Calculated properties

PBE gives monoclinic hafnium zirconate (HfZrO4) (space group Pc) a crystal density of 8.065 g/cc, an average nearest-neighbor distance ⟨d_NN⟩ of 2.077 Å, an a of 5.079 Å, a unit cell dimension b of 5.297 Å, a c-axis length of 5.108 Å and a β angle of the conventional unit cell of 90.22 °.
r2SCAN gives HAlO2 (space group Pmn21) a crystal density of 3.532 g/cc, an average nearest-neighbor distance ⟨d_NN⟩ of 1.358 Å, an a of 2.832 Å, a unit cell dimension b of 4.225 Å, a c-axis length of 4.714 Å and an average Al-site bond length (6 nearest neighbors) of 1.924 Å. When it is measured, the density is 3.533 g/cm³ (δ) and a = 2.832, b = 4.224, c = 4.713 Å (diffraction, on the paper's own axes).